Calculated properties

r2SCAN meta-GGA gives HfTi5N6 in C2/m a formation energy of -1.9 eV per atom.

r²SCAN+rVV10 predicts that hexagonal GdO in #194 has a formation energy of -3.1 eV per atom.

revTPSS predicts that L12 MgPt₃ has a formation energy of -0.5 eV per atom. In the lab, it shows a formation enthalpy of -178 kJ/mol (powder, 298 K, solution calorimetry in tin).

r2SCAN meta-GGA gives monoclinic LaBO₃ in #15 a formation energy of -3.3 eV per atom.

r²SCAN+rVV10 predicts that monoclinic AgBeGaTe₃ in #9 has a formation energy of -0.3 eV per atom.

r2SCAN meta-GGA gives tetragonal NbPd₂ in #139 a formation energy of -0.4 eV per atom.

r2SCAN meta-GGA predicts that Ni5Zn4Ge2 in Immm has a formation energy of -0.2 eV per atom.

r2SCAN meta-GGA gives monoclinic LiSrLa₃ZnSb₂O₁₂ in #7 a formation energy of -2.7 eV per atom.

r2SCAN meta-GGA predicts that tetragonal Cu₂MgSnSe₄ in #82 has a formation energy of -0.6 eV per atom.

r²SCAN+rVV10 gives trigonal K₂Hf₆P₃Te₆ in #162 a formation energy of -1.2 eV per atom.

r²SCAN+D4 gives orthorhombic Ra₅Hg₃Sb in #65 a formation energy of -0.6 eV per atom.

r²SCAN+rVV10 predicts that Bi2Ga4O9 in Pbam has a formation energy of -1.9 eV per atom.

DFT (PBEsol) predicts that orthorhombic BaIrSi in #64 has a formation energy of -0.7 eV per atom.

r2SCAN meta-GGA predicts that orthorhombic Sc₂TeS₂ in #43 has a formation energy of -1.9 eV per atom.

r2SCAN meta-GGA predicts that tetragonal Pt₆ZnAl in #123 has a formation energy of -0.5 eV per atom.

r²SCAN+rVV10 predicts that tetragonal BeF₂ in #140 has a formation energy of -3.3 eV per atom. Experimentally, BeF2 (phase not stated) has a formation enthalpy of -1026.8 kJ/mol (298 K).

r2SCAN meta-GGA gives Al4V7O16 in R-3m a formation energy of -2.8 eV per atom.

r2SCAN meta-GGA gives CoRu in Pmma a formation energy of 0.2 eV per atom.

HSE06 hybrid DFT predicts that Gd2UO6 in P-3m1 has a formation energy of -3.5 eV per atom.

r2SCAN meta-GGA gives KTcO3 in Pm-3m a formation energy of -1.8 eV per atom.

HSE06+D3 gives Cs3LiAg2TeS2 in P21/m a formation energy of -1.0 eV per atom.

r2SCAN meta-GGA gives triclinic KTl₃Cr₂V₂Cl₁₀F₂ in #1 a formation energy of -1.7 eV per atom.

r²SCAN+rVV10 gives triclinic ZnGa₂TeSe₃ in #1 a formation energy of -0.7 eV per atom.

r²SCAN+rVV10 predicts that orthorhombic Rb₂AgVTe₄ in #70 has a formation energy of -0.7 eV per atom.